formula  symmetry  method  remark  aggregate compressional wave velocity VP [km s⁻¹]  transverse acoustic velocity vT in polycrystalline form [km s⁻¹]  elastic Debye temperature θD [K]  observed
TaNb  Fd-3m  PET-OMAD-S (machine-learned potential)  -  3.836  1.298  168.9  TaNb (alloy, Im-3m): Debye temperature 260 K (calorimetric, low-temperature specific heat)
Ru2PtAl3  Cmmm  PBEsol  -  6.212  3.516  490.2  -
SrPt4Ag  F-43m  PET-MAD-S 1.6 (machine-learned potential)  -  3.942  2.089  262.8  -
CrCu4In  F-43m  PET-OMat-S (machine-learned potential)  -  4.506  2.402  331.2  -
Zr3V3Au2  R32  PBEsol  -  4.936  2.570  332.3  -
BaSrMgMoO6  F-43m  PET-MAD-S 1.6 (machine-learned potential)  -  6.529  3.828  540.0  -
K2AlTlTe4  I-42m  PBEsol  -  2.556  1.448  150.2  -
In4Sb3P  Cm  PBEsol  -  3.688  1.973  206.3  -
Zr5Cr  Cmmm  PBEsol  doubtful: it relaxed to a cell whose proportions differ from the given one's by over 8%  4.673  2.239  274.4  -
double perovskite barium magnesium tungstate  -  r²SCAN  -  5.860  3.392  472.5  -
TaNbGaB  Cm  PBEsol  -  5.673  3.301  444.6  -
LiZrPtGa  F-43m  PET-MAD-S 1.6 (machine-learned potential)  -  4.452  2.130  284.4  -
Al3InN4  P-43m  PBEsol  -  8.306  4.619  676.9  -
Hf3TiRh4P4  P-43m  PET-OMat-S (machine-learned potential)  -  5.110  2.485  322.3  -
KRbAuBr3Cl  Pm  PBEsol  -  2.238  1.261  129.4  -
Ti6AlGaC2  Fm-3m  PBEsol  -  8.011  4.736  647.0  -
TaNb3Pt  Cm  PBEsol  -  4.986  2.467  320.7  -
NaAuTe  F-43m  optB88-vdW  -  3.252  1.652  185.4  -
HfZr3N  Pm-3m  MACE-MPA-0 (machine-learned potential)  -  5.102  2.709  338.7  -
SrCaBi3  C2/c  r²SCAN  -  2.874  1.482  152.4  -
LiCaZrAu  F-43m  PET-OMAD-S+D3(BJ) (machine-learned potential)  -  4.077  2.086  258.6  -
LaYRu2Co2B4  C222  PBEsol  -  5.693  3.257  452.3  -
YLuSbTe  C2/m  PBEsol  -  3.884  2.185  239.5  -
NaCdBi  F-43m  PBEsol  -  2.795  1.488  160.5  -